Computed values

According to PBEsol, orthorhombic ordered BaTe0.2Se0.8 (#71) has a volume of 36.4 Å³/atom.
According to r2SCAN, monoclinic In3GaNSb3 (#6) has a volume of 27.9 Å³/atom.
According to HSE12s, hexagonal Rh-Cu-Al compound RhCuAl2 (#186) has a volume of 14.3 Å³/atom.
At the PET-OMat-S (machine-learned potential) level, Li2NaInCl6 (R3) (-2.4% biaxial strain in the (10-10) plane) shows a volume of 22.3 Å³/atom.
According to PET-OMAD-S (machine-learned potential), tetragonal rubidium mercury tin telluride Rb2HgSnTe4 (#121) has a volume of 35.0 Å³/atom. As measured, it has a volume of 35.31 Å³/atom (100 K, diffraction).
At the r²SCAN+D3(BJ) level, rhombohedral AuGaSSe (#160) shows a volume of 23.6 Å³/atom.
At the r2SCAN level, tetragonal Ba-Ag-Ga compound BaAg2Ga2 (#139) shows a volume of 23.4 Å³/atom.
According to r2SCAN, rhombohedral lutetium gallium oxide LuGaO3 (#155) has a volume of 11.6 Å³/atom.
At the PET-MAD-S 1.6 (machine-learned potential) level, MgZnO2 (P4/mmm) (+3% uniaxial strain along [110]) shows a volume of 9.6 Å³/atom.
According to r2SCAN, orthorhombic W-Pt-Ru compound W2PtRu (#38) has a volume of 15.0 Å³/atom.
At the PBEsol level, Zr3N2 (R-3m) (-1.2% uniaxial strain along [1-100]) shows a volume of 14.1 Å³/atom.
According to PET-OMat-S (machine-learned potential), orthorhombic calcium selenate (#31) has a volume of 15.3 Å³/atom.
According to r2SCAN, BaNb2O6 (Pbam) has a volume of 13.9 Å³/atom. When BaNb2O6 (P21/c) is measured, the volume is 13.86 Å³/atom (diffraction).
At the PBEsol level, CGe2Pb3Si2 (Cm) shows a volume of 24.4 Å³/atom.
At the PBEsol+D3 level, GaAl2P2Sb (I-4m2) shows a volume of 22.8 Å³/atom.
At the optB86b-vdW level, monoclinic indium disilicate (#12) (uniaxially strained by -0.8% along [010]) shows a volume of 12.2 Å³/atom. In experiments on unstrained In2Si2O7 (C2/m), the volume is 11.89 Å³/atom (300 K, diffraction).
According to OFR2, cubic Zr-Nb-Al compound ZrNbAl4 (#216) has a volume of 16.4 Å³/atom.
At the PET-MAD-S 1.6 (machine-learned potential) level, monoclinic ordered Hf0.5Zr0.5TiSi (#8) shows a volume of 17.4 Å³/atom.
According to PBEsol, rhombohedral LiYSSe (#160) has a volume of 20.9 Å³/atom.
According to PBEsol, monteponite (cadmium(II) oxide) ((001) in-plane biaxial strain of -0.8%) has a volume of 12.9 Å³/atom. Experiment gives unstrained CdO (Fm-3m) a volume of 12.94 Å³/atom (diffraction).
At the HSE06 level, ScZrTi2Bi2 (I4mm) shows a volume of 21.6 Å³/atom.
At the HSE06 level, monoclinic Y-Zr-Zn compound Y2ZrZn3 (#12) shows a volume of 21.4 Å³/atom.
At the MS2 level, cubic lithium scandium iridium arsenide LiScIrAs (#216) shows a volume of 14.8 Å³/atom.
According to PBEsol, Ge2SiC (R3m) (remark: doubtful: it relaxed to a cell whose proportions differ from the given one's by over 8%) has a volume of 16.4 Å³/atom.